Simulation summary

## La₂O₂Te in I4/mmm
r²SCAN results
atomic volume: 22 A^3/atom
lab value: volume 22.13 Å³/atom (diffraction)

## Ir₃Pt in R3̄m
r²SCAN results
atomic volume: 14 A^3/atom